DFT results

DFT-HSE06 predicts that Ca3SiO in Imma (+0.5% uniaxial strain along [010]) has a calculated band gap of 0.59 eV. Experiment gives unstrained Ca3SiO (Imma) a band gap of 0.87 eV (powder, diffuse reflectance).
HSE12 gives CaYPTe in R3m a calculated smallest direct gap of 2.484 eV and a hole mass (harmonic mean over directions) of 0.265 m_e.
BLYP gives hexagonal AsSeF in P6_3mc (remark: doubtful: it relaxed to a cell whose proportions differ from the given one's by over 8%) a volume of 24.8 Å³/atom.
DFT-PBEsol gives tetragonal FeIr2Al3 in P4/mmm an elastic constant C33 of 398.1 GPa, an elastic constant C44 of 143.9 GPa, a largest spin moment on one atom of 0.141 μB, a Poisson's ratio (Hill average) of 0.253, a longitudinal speed of sound in a polycrystal of 6.043 km/s and a transverse speed of sound in a polycrystal of 3.476 km/s.
r²SCAN+D4 predicts that CH7N7O4 in Pc (+2.4% biaxial strain in the (001) plane) has a calculated smallest direct gap of 2.849 eV.
DFT-r2SCAN gives Cs2BaCdAs2 in C2 an electron effective mass of 0.20 m_e.
HSE06@PBE predicts that triclinic ordered SnS1.5Se0.5 in P-1 has a calculated band gap of 1.81 eV.
DFT-r2SCAN gives monoclinic ordered Sn0.5Ge0.5Se0.25Te0.75 in Cm (+3% [010]/[001] shear strain) an energy relative to the unstrained cell of 2.407 meV/atom and a shear stress of 0.860 GPa.
HSEsol predicts that monoclinic PbSn2HgSe4 in P2/m has a density of states within about 0.4 eV of the Fermi level of 0.176 states/eV per atom.
r²SCAN+D3(BJ) predicts that AuBr3 in P21/c has an electron effective mass of 1.08 m_e.
DFT-r2SCAN gives Al7P6Sb in Cm (at 1 GPa) a volume of 21.3 Å³/atom.
DFT-PBEsol predicts that monoclinic CrTa4NbB6 in P2/m has an elastic Debye temperature of 564.4 K.
DD-RSH-CAM predicts that triclinic C18H10S4 in P-1 (P = 8 GPa) has a calculated band gap of 1.00 eV.
SCAN predicts that hexagonal Ba3As2P in P-62m has a calculated band gap of 0.61 eV.
r²SCAN+D3(BJ)-ATM predicts that C4H6N2O4 in P-1 (at 3 GPa) (remark: doubtful) has an electron effective mass of 3.95 m_e.
DFT-HSE06 predicts that LiBa2RuO6 in Fm-3m has a calculated band gap of 0.00 eV.
DFT-r2SCAN gives Ba2Au6Tl5Pb in Pm a mean distance from the Pb site to its 4 nearest neighbours of 2.920 Å.
DFT-PBEsol gives Sc2InS in R3m a volume of 20.3 Å³/atom.
DFT-PBEsol gives tetragonal TiMoIr4Ag2 in P-4m2 a density of states within about 0.2 eV of the Fermi level of 0.682 states/eV per atom.
DFT-HSE06 gives trigonal V2MoO6 in P-31m ((0001)-plane biaxial strain: +3.6%, cell clamped out of plane) a magnetic moment of 0.44 μB/atom.
MACE-MPA-0 (machine-learned potential) gives tetragonal InPt5Pd2 in I4/mmm a lowest optical phonon at the zone centre (negative if imaginary) of 69.26 cm⁻¹.
DFT-r2SCAN gives Si2GeSn in Pmm2 a longest distance from Ge to its first shell of neighbours of 2.600 Å.
MACE-MPA-0 (machine-learned potential) predicts that monoclinic La4SnSbTe2 in P2/m has a shear modulus (Hill average) of 25.35 GPa, a Young's modulus (Hill average) of 64.53 GPa, a Poisson's ratio (Hill average) of 0.273, a longitudinal speed of sound in a polycrystal of 3.614 km/s, a transverse speed of sound in a polycrystal of 2.020 km/s and an elastic Debye temperature of 204.4 K.
DFT-HSE06 predicts that tetragonal Ni5Ag2Sb in I4/mmm has a calculated band gap of 0.00 eV.